Formula; Symmetry; Case; observed; Functional; Remark; Result
Rb3NaF4; Pm-3m; -; -; AM05; -; "arithmetic mean of the Voigt and Reuss shear moduli 14.78 GPa; E_VRH 37.63 GPa; largest normal-mode wavenumber at the simulation cell's Brillouin-zone center 198.6 cm⁻¹; νH 0.273; polycrystalline longitudinal sound velocity 3.641 km s⁻¹; S-wave velocity of the polycrystalline material 2.036 km s⁻¹"
Ag2Tl2AsCl; Pmn21; (100) surface, 4.6 Å film; -; DFT-PBE; -; CBM depth below vacuum 3.33 eV
2H delafossite CuGaO₂; -; (112̄0) surface plane, 6.0-Å-thick slab; -; DFT-PBE; -; "average nearest-neighbor distance 1.868 Å; height difference between the highest and lowest nuclei in the film 4.728 Å; shortest interatomic distance 1.850 Å"
GeSi₂N₄; Pm; Ge-site Bi (Bi_Ge) (site 2 of 2), 12.5% Bi substitution; -; DFT-PBEsol; -; "calculated largest spacing between adjacent energy levels near the Fermi level 1.709 eV; calculated energy gap between occupied and unoccupied states 0.313 eV"
Si₃Sb₄; I4̄3d; -; -; DFT-PBE; -; a 9.144 Å
CoGe₂; P3̄m1; -; -; MACE-MPA-0 (machine-learned potential); -; heat of formation 0.06 eV atom⁻¹
ordered Mg₀.₅Zn₀.₅Cl₂; C2/m; -; -; HSE06@PBE; -; "calculated largest spacing between adjacent energy levels near the Fermi level 5.859 eV; calculated energy gap between occupied and unoccupied states 5.859 eV"
ordered Hf₀.₅Ti₀.₅Si; P2₁/m; (010) surface plane, 7.3-Å-thick slab; -; DFT-PBE; doubtful: it includes the strain energy of another functional's geometry; specific surface energy 1.86 J m-2
ordered TlIn₀.₅Ga₀.₅Se₂; I4̄2m; -; -; DFT-PBE; -; "direction-averaged hole mass mh (harmonic mean) 0.621 m_0; E_mix (ref. TlInSe₂ and TlGaSe₂, both I4/mcm) 0.618 meV per atom"
VWSi₄; Cmmm; (010) surface plane, 3.9-Å-thick slab; -; DFT-PBEsol; -; "average nearest-neighbor distance 2.473 Å; height difference between the highest and lowest nuclei in the film 2.435 Å; shortest interatomic distance 2.435 Å"
HfS₃; P2₁/m; isolated sheet, layer count 2; -; DFT-r2SCAN; -; E_vac − E_VBM 6.20 eV
ordered In₀.₅Al₀.₅N; Pna2₁; -; In0.5Al0.5N (alloy, wurtzite, P63mc): optical gap 2.56 eV (film, sputtered on sapphire, degenerate n-type 10^20-10^21 cm-3, Burstein-Moss shifted); PBE+D3(BJ); -; calculated band gap 1.53 eV
PbF₂; P4₁2₁2; (001) surface plane, 12.1-Å-thick slab; -; HSE06@PBE; -; E_vac − E_VBM 7.49 eV
Mo₃VS₈; Imm2; Mo-site W (W_Mo) (site 2 of 2), substitution level 1/6; -; r2SCAN+D3(BJ)-ATM; -; average DOS within approximately ±0.4 eV of the Fermi level 0.222 states/eV per atom
BaLi₂GeS₄; I4̄2m; -; band gap 3.66 eV (powder); vdW-DF-cx; -; calculated Eg^dir 2.192 eV
ordered Hf₀.₅Ti₀.₅GeSi; C2; (100) surface plane, 6.5-Å-thick slab; -; DFT-PBE; -; electron work function 4.14 eV
L10 NiZn; -; (110) surface plane, 7.5-Å-thick slab; -; SevenNet-0 (machine-learned potential); -; specific surface energy 1.41 J m-2
Ga6AsSb5; Pmm2; Hg substituting for Ga (site 1 of 4), 1 in 12; -; DFT-PBEsol; -; "a 4.282 Å; b-axis lattice constant 12.93 Å; cell length c 6.019 Å; mean dopant–neighbour distance over the 4 closest atoms 2.729 Å; ΔV_atom/V_atom 0.823 %"
Ti₃Co₂NiSi₃; Amm2; (110) surface plane, 6.9-Å-thick slab; -; DFT-PBEsol; -; specific surface energy 2.86 J m-2
Li₄BaN₂; I4₁/amd; (110) surface plane, 6.8-Å-thick slab; -; DFT-PBEsol; -; E_vac − E_VBM 1.94 eV
GeBiSbTe₄; P2/m; isolated sheet, 1-layer slab; bulk GeBiSbTe4 (trigonal, R-3m): band gap 0.2 eV; rev-vdW-DF2; -; calculated band gap 0.88 eV
Nb2CN; P3m1; -; -; DFT-PBEsol; -; heat of formation -0.41 eV atom⁻¹
RhCu; P6̄m2; (112̄0) surface plane, 5.3-Å-thick slab; -; DFT-PBEsol; doubtful; magnetic moment per atom 0.39 Bohr magnetons per atom
HfTe₂; P3̄m1; neutral vacant Hf site (Va_Hf), 27-atom supercell, Hf-rich conditions; -; DFT-PBE; doubtful: it includes the strain energy of another functional's geometry; defect formation enthalpy ΔHf 3.81 eV